Simulation summary

- Ni4Ru5Cu (space group P4/mmm): MACE-MPA-0 (machine-learned potential) (remark: without LO-TO splitting) ω_max(Γ) 220 cm⁻¹
- Zn3Hg4STe6 (space group R3m): PET-OMAD-S (machine-learned potential) (remark: without LO-TO splitting) ω_max(Γ) 256 cm⁻¹
- Co5Al6 (space group Immm): PET-OMat-S (machine-learned potential) (remark: without LO-TO splitting) ω_max(Γ) 393 cm⁻¹
- Hf2PtS6 (space group P-3m1): PET-OMat-S+D3(BJ) (machine-learned potential) (remark: without LO-TO splitting) ω_max(Γ) 340 cm⁻¹
- Np2Te5 (space group P42/nmc): PET-OMat-S (machine-learned potential) (remark: without LO-TO splitting) ω_max(Γ) 175 cm⁻¹
- YGa3Al2N6 (space group C222): GGA-PBEsol (remark: without LO-TO splitting) ω_max(Γ) 699 cm⁻¹
- CS2 (carbon disulfide) (space group P42/mnm): DFT-LDA (remark: without LO-TO splitting) ω_max(Γ) 1520 cm⁻¹ [experimental value: CS2 (Cmce): highest zone-centre phonon = 1530 cm⁻¹ (ATR infrared)]
- AgAuNiSb (space group P3m1): HSE (remark: without LO-TO splitting) ω_max(Γ) 238 cm⁻¹
- Nb2Ti2BiSb (space group I4mm): HSE (remark: without LO-TO splitting) ω_max(Γ) 293 cm⁻¹
- Nb2GaSi (space group P63/mmc): PET-OMAD-S (machine-learned potential) (remark: without LO-TO splitting) ω_max(Γ) 440 cm⁻¹
- CaLa2TiP4 (space group P2/m): MACE-MPA-0 (machine-learned potential) (remark: without LO-TO splitting) ω_max(Γ) 305 cm⁻¹
- InSeO3H (space group P-1): SevenNet-0 (machine-learned potential) (remark: without LO-TO splitting) ω_max(Γ) 1514 cm⁻¹
- SrCa2Sn4 (space group Immm): GGA-PBEsol (remark: without LO-TO splitting) ω_max(Γ) 188 cm⁻¹
- RbAgF6 (space group R-3): PET-MAD-S 1.6+D3(BJ) (machine-learned potential) (remark: without LO-TO splitting) ω_max(Γ) 609 cm⁻¹
- Mg2HgZnSe4 (space group R3m): GGA-PBEsol (remark: without LO-TO splitting) ω_max(Γ) 314 cm⁻¹
- Pb2I3Br (space group P-3m1): PET-MAD-S 1.6 (machine-learned potential) (remark: without LO-TO splitting) ω_max(Γ) 123 cm⁻¹